r²SCAN predicts that Pb2WO5 (space group C2/m) has a ρ of 7.977 g/cm^3, a mean nearest-neighbor separation of 1.979 Å, an a of 14.28 Å, a b-axis length of 5.834 Å, a c of 7.382 Å and a ∠(a, c) of the conventional cell of 113.3 deg. As measured, Pb2WO5 (C2/m) has a = 14.213, b = 5.801, c = 7.348 Å (single crystal, 297 K, single-crystal X-ray diffraction, on the paper's own axes). GGA-PBE gives AlNb₄N₅ (space group #12) a ρ of 7.486 g/cm^3, a mean nearest-neighbor separation of 2.095 Å, an a of 10.45 Å, a b-axis length of 3.047 Å, a c of 7.472 Å and a ∠(a, c) of the conventional cell of 119.0 deg. GGA-PBEsol gives NbP₂ (space group #12) a ρ of 5.488 g/cm^3, a mean nearest-neighbor separation of 2.450 Å, an a of 8.819 Å, a b-axis length of 3.240 Å, a c of 7.496 Å and a ∠(a, c) of the conventional cell of 118.9 deg. Measurements on NbP2 (C2/m) find a density of 5.392 g/cm³ (X-ray). GGA-PBEsol predicts that antifluorite Be₂C (+1.6% (110) biaxial strain) has a ρ of 2.413 g/cm^3, a mean nearest-neighbor separation of 1.873 Å, a minimum first-shell distance around Be of 1.873 Å, a maximum first-shell bond length around beryllium of 1.900 Å and a lattice strain Δd/d_0 of the (110) planes of -0.330 %. In the lab, unstrained Be2C (Fm-3m) shows a density of 2.4 g/cm³. GGA-PBEsol gives WMoO5 (space group I4mm) a ρ of 4.845 g/cm^3, a mean nearest-neighbor separation of 1.869 Å, an a of 5.223 Å, a c of 9.039 Å and an average of the 5 shortest interatomic distances from the W site of 1.879 Å. GGA-PBEsol predicts that Pb2HfSnO6 (space group I4mm) has a ρ of 9.683 g/cm^3, a mean nearest-neighbor separation of 2.140 Å, an a of 5.793 Å, a c of 8.254 Å and an average of the 6 shortest interatomic distances from the Sn site of 2.059 Å. DFT-LDA predicts that Cu3Au-type ZnPt₃ has a ρ of 18.84 g/cm^3, a mean nearest-neighbor separation of 2.727 Å, an a of 3.856 Å and an average of the 12 shortest interatomic distances from the Zn site of 2.727 Å. When it is measured, a = 3.893 Å (L1_2, below about 800 C). GGA-PBE gives SnRuBa₂O₆ (space group #225) a ρ of 6.964 g/cm^3, a mean nearest-neighbor separation of 2.217 Å, an a of 8.258 Å and an average of the 8 shortest interatomic distances from the Ba site of 2.920 Å. r²SCAN gives Al8P3As5 (space group Amm2) a ρ of 3.234 g/cm^3, a mean nearest-neighbor separation of 2.405 Å, an a of 3.959 Å, a b-axis length of 15.83 Å, a c of 11.20 Å and an average of the 4 shortest interatomic distances from the Al site of 2.425 Å. GGA-PBE gives AlCo (space group #166) a ρ of 5.500 g/cm^3, a mean nearest-neighbor separation of 2.471 Å, an a of 2.708 Å, a c of 24.50 Å and an average of the 12 shortest interatomic distances from the Co site of 2.590 Å. Experimentally, AlCo (Pm-3m) has a density of 6.1 g/cm³. GGA-PBEsol gives Ru₃Mn (space group #166) (remark: not the ground state) a ρ of 11.05 g/cm^3, a mean nearest-neighbor separation of 2.585 Å, an a of 8.425 Å, a c of 2.628 Å and an average of the 8 shortest interatomic distances from the Ru site of 2.596 Å. GGA-PBEsol gives MnMg (space group Pm-3m) (remark: not the ground state) a ρ of 4.098 g/cm^3 and an a of 3.178 Å. r²SCAN gives B₅AlN₆ (space group #146) a ρ of 3.459 g/cm^3, a mean nearest-neighbor separation of 1.592 Å, an a of 4.596 Å, a c of 13.00 Å and an average of the 4 shortest interatomic distances from the B site of 1.595 Å. GGA-PBE predicts that WTiAg₂O₆ (space group #146) has a ρ of 7.502 g/cm^3, a mean nearest-neighbor separation of 1.976 Å, an a of 5.499 Å, a c of 13.78 Å and an average of the 6 shortest interatomic distances from the Ag site of 2.575 Å. GGA-PBEsol predicts that TiHfPb₂O₆ (space group #160) has a ρ of 9.253 g/cm^3, a mean nearest-neighbor separation of 2.061 Å, an a of 5.696 Å and a c of 14.12 Å. GGA-PBEsol predicts that Al₃ScN₄ (space group #156) has a ρ of 3.325 g/cm^3, a mean nearest-neighbor separation of 1.916 Å, an a of 3.199 Å, a c of 20.50 Å and an average of the 4 shortest interatomic distances from the Sc site of 2.036 Å.